DFT results

As measured, MnP4 (P-1) has a = 5.861, b = 5.104, c = 5.836 Å (diffraction, on the paper's own axes). When 2-MnP4 in P-1 is calculated with r2SCAN+D3, the a-axis length is 5.071 Å, the unit-cell parameter b is 5.783 Å, the c-axis length is 5.816 Å, the angle between the b and c axes is 107.25 °, the β is 115.90 ° and the γ is 93.79 °.
Experiment gives La2O2S (P-3m1) a formation enthalpy of -1724 kJ/mol (powder, average of compiled experimental values). When hexagonal lanthanum oxysulfide is calculated with HSE06, the formation energy per atom is -3.33 eV/atom.
We ran vdW-DF-cx on Na2IrO3 (sodium iridate) in C2/m and found that its formation energy per atom is -1.27 eV/atom.
In the lab, CeCo3B2 (P6/mmm) shows a volume of 11.23 Å³/atom (diffraction). We ran r²SCAN on cerium cobalt boride (CeCo3B2) in P6/mmm and found that its volume per atom is 11.0 Å³/atom.
Experiment gives Cu (Fm-3m) a longitudinal speed of sound of 4700 m/s (typical value), a transverse speed of sound of 2.27 km/s (approximate) and a Debye temperature of 343 K (calorimetric, low temperature). When Cu in Fm-3m is calculated with rVV10, the longitudinal acoustic velocity (v_L) is 4.86 km s⁻¹, the transverse sound velocity is 2.38 km s⁻¹ and the Debye temperature (Θ_D) is 340 K.
When La4Cu6MnS10 in P-1 (on the r2SCAN structure) is calculated with LC-ωPBE, the theoretical E_gap is 7.19 eV.
In experiments on As (R-3m), the C33 is 59.11 GPa (295 K, quoted from Pace et al.), the C44 is 22.57 GPa (295 K, quoted from Pace et al.) and the C66 is 50 GPa (single crystal, ultrasonic pulse echo). When gray As in R-3m is calculated with r2SCAN+D3, the C33 is 28.9 GPa, the C44 is 41.1 GPa and the C66 is 46.8 GPa.
In experiments on EuB6 (Pm-3m), the net moment is 1 μB/atom. We ran vdW-DF2 on EuB6 (europium hexaboride) in Pm-3m and found that its magnetic moment is 0.98 μB/atom.
When TlAgSe2 in P-31m is calculated with HSEsol, the magnetic moment is 0.07 μB/atom.
We ran LDA on ScF3 in Pm-3m and found that its ε_inf is 2.28.
When SnP2S6 in R3 is calculated with AM05 (remark: it relaxed far from the starting structure), the theoretical smallest valence-to-conduction band separation at the same k-point is 1.51 eV.
When manganese tantalum oxide (Mn3Ta2O8) in I4_1/a is calculated with optB86b-vdW, the Mn spin moment is 4.07 μB.